We ran PBE+D3(BJ) on B$_2$Ga$_2$N$_3$P (Pmm2) (pressure: 8 GPa) and found that its d$_{max}$ from Ga to its first coordination shell is 1.953 Å and its volumetric change is -8.021 %. We ran MACE-MPA-0 (machine-learned potential) on Al$_4$As$_2$PSb (R3m) (+1% uniaxial strain parallel to [0001]) and found that its mean atomic volume is 24.1 Å³ per atom. We ran LDA on MoN (molybdenum mononitride) (P6$_3$/mmc) (under biaxial strain of -0.8% in the (0001) plane) and found that its DOS within ~0.2 eV of E$_F$ is 0.396 states/eV per atom. We ran GGA-PBEsol on Mg$_3$SeTe$_2$ (I$\bar{4}$m2) and found that its stiffness matrix element C33 is 46.73 GPa, its stiffness matrix element C44 is 17.45 GPa, its Poisson's ratio ν$_H$ in the Hill approximation is 0.357, its longitudinal acoustic velocity (polycrystalline average) is 3.913 km s⁻¹, its aggregate shear-wave velocity V$_S$ is 1.843 km s⁻¹ and its Debye temperature Θ$_D$ from the average sound velocity is 197.0 K. We ran GGA-PBEsol on MnNiSSe (Pmc2$_1$) (+0.5% uniaxial strain parallel to [100]) and found that its lattice parameter a is 3.743 Å, its cell parameter along the b axis is 5.585 Å, its cell length c is 6.507 Å, its crystal density is 5.485 g/cm3, its mean nearest-neighbor separation is 2.209 Å and its shortest Se–neighbor distance in the first coordination shell is 2.349 Å. When Mo$_3$N$_4$W (Fdd2) is calculated with MACE-MPA-0 (machine-learned potential), the G$_{Hill}$ is 215.0 GPa, the aggregate Young's modulus Y (VRH) is 551.3 GPa, the maximum zone-centre vibrational frequency of the computational cell is 657.7 cm⁻¹, the energy relative to the C2/m ordering is 1.485 meV/atom, the Poisson's ratio ν$_H$ in the Hill approximation is 0.282 and the longitudinal acoustic velocity (polycrystalline average) is 8.012 km s⁻¹. When TiO$_2$ (titanium(IV) oxide) (P4$_2$/nmc) is calculated with GW (G₀W₀@LDA), the theoretical energy gap is 3.84 eV. As measured, TiO2 (phase not stated) has a band gap of 3.0 eV (bulk). We ran GGA-PBE on MoOsTa$_2$ (Fm$\bar{3}$m) (under biaxial strain of +3% in the (001) plane) and found that its mean atomic volume is 17.1 Å³ per atom. When InAlO3 (P63/mmc) (at 4.5 GPa) is calculated with PW91, the theoretical E$_g$^dir is 2.873 eV. We ran LDA on Se$_4$SnV (P$\bar{3}$m1) (moments aligned ferromagnetically) and found that its net magnetization is 0.18 μB per atom. When GeSi2 (C2/c) (-2.4% biaxial strain in the (001) plane) is calculated with GGA-PBE (remark: doubtful), the energy difference ΔE with respect to the unstrained lattice is 16.20 meV/atom. We ran GFN1-xTB (tight binding) on 3R-molybdenum(IV) sulfide (under biaxial strain of +0.75% in the (0001) plane) (remark: doubtful: it relaxed to a cell whose proportions differ from the given one's by over 8%; without LO-TO splitting) and found that its ω$_{max}$(Γ) is 398 cm⁻¹. When unstrained MoS2 (P63/mmc) is measured, the highest zone-centre phonon is 470 cm⁻¹ (300 K, infrared reflectivity). When Cl$_2$CuFV (P2/m) is calculated with r²SCAN (remark: not the ground state), the average distance from the Cl site to its 4 nearest neighbors is 2.472 Å. When In$_2$N$_7$Sc$_4$Y (R3m) is calculated with AM05, the m$_h$* (harmonic average over directions) is 0.402 m_0. When B$_3$NP$_2$ (Imm2) (under biaxial strain of +3% in the (100) plane) is calculated with GFN1-xTB (tight binding), the CBM effective mass is 0.74 m_0. When AlIn$_6$P$_3$Sb$_4$ (R3m) (pressure: 0.5 GPa) is calculated with PET-OMat-S (machine-learned potential), the mean atomic volume is 30.8 Å³ per atom. When Ge$_2$Si (C2/m) (under biaxial strain of +1% in the (010) plane) is calculated with GGA-PBE, the theoretical E$_g$^dir is 0.297 eV. We ran GGA-PBEsol on BaMo$_2$O$_6$Sr (P4/mmm) (under biaxial strain of +1% in the (110) plane) and found that its mean atomic volume is 12.8 Å³ per atom. We ran PBE+U on FeI$_3$O$_9$ (P6$_3$) and found that its mean atomic volume is 15.8 Å³ per atom. We ran PET-OMAD-S+D3(BJ) (machine-learned potential) on SnPtS4 (P-3m1) (+1% biaxial strain in the (0001) plane) (remark: doubtful: it relaxed to a cell whose proportions differ from the given one's by over 8%) and found that its mean atomic volume is 18.3 Å³ per atom. We ran SevenNet-0 (machine-learned potential) on CaLi$_2$MgO$_8$P$_2$ (P$\bar{3}$) and found that its mean atomic volume is 10.7 Å³ per atom. When FeOCl-type zirconium nitride bromide (lattice fixed to that of ZrNI) is calculated with LDA (VWN), the theoretical energy gap is 1.68 eV. When CrMo$_3$N$_4$ (C2/m) (pressure: 10 GPa) is calculated with GGA-PBEsol, the d$_{max}$ from Mo to its first coordination shell is 2.141 Å and the volumetric change is -2.602 %. When C$_7$Nb$_6$Ta (R$\bar{3}$m) (lattice fixed to that of TaNb$_6$N$_7$) is calculated with r²SCAN+SOC, the theoretical energy gap is 0.00 eV. When O$_3$SbTl (R$\bar{3}$) (lattice fixed to that of KSbO$_3$) is calculated with GGA-PBE, the theoretical energy gap is 1.65 eV. When La2Mn2O3Se2 (I4/mmm) is calculated with r²SCAN, the net magnetization is 0.00 μB per atom. When tetragonal sodium metaniobate (P4/mbm) is calculated with LDA, the mean atomic volume is 11.5 Å³ per atom. Measurements on NaNbO3 (Pbcm) find a volume of 11.89 Å³/atom (diffraction). When Li2GeTeO6 (R3) (-1.5% biaxial strain in the (11-20) plane) is calculated with PBE+D3(BJ) (remark: doubtful), the m$_h$* (harmonic average over directions) is 1.948 m_0. We ran GGA-PBE on a sheet of MoSSe (remark: doubtful) and found that its E$_{vac}$ − E$_{VBM}$ is 5.28 eV. When TiWN2 (R-3m) (at 6 GPa) is calculated with WC, the DOS within ~0.2 eV of E$_F$ is 0.503 states/eV per atom and the average Fermi velocity is 6.208 10⁵ m/s. When O$_6$Sr$_2$TiZr (P4/mbm) is calculated with LAK (remark: doubtful), the m$_h$* (harmonic average over directions) is 1.795 m_0. We ran LDA on MoSe$_3$TeZr (P3m1) (under biaxial strain of -1.6% in the (0001) plane) and found that its DOS within ~0.2 eV of E$_F$ is 0.478 states/eV per atom.